{"formula": "Ba3Lu4O9", "sg": "R32, rhombohedral", "xc": "HSE06 hybrid DFT", "calculated direct band gap [eV]": 4.70, "calculated band gap in the presence of spin-orbit coupling [eV]": 4.66, "observed": "Ba3Lu4O9 (R3): band gap 5.64 eV (powder, diffuse reflectance)"}
{"formula": "ordered Mg0.2Zn0.8S", "sg": "I-4, tetragonal", "xc": "HSE06 hybrid DFT", "calculated direct band gap [eV]": 3.64}